First-principles data

Formula  Symmetry  measured  Functional  Result
BiCuW2O8  P2/c  BiCuW2O8 (P1): volume = 13.12 Å³/atom (diffraction)  hybrid DFT (HSE06)  volume 13.0 Å³/atom
Zr5CSb3 (21-30)  P63/mcm  -  DFT (PBEsol)  work function 4.15 eV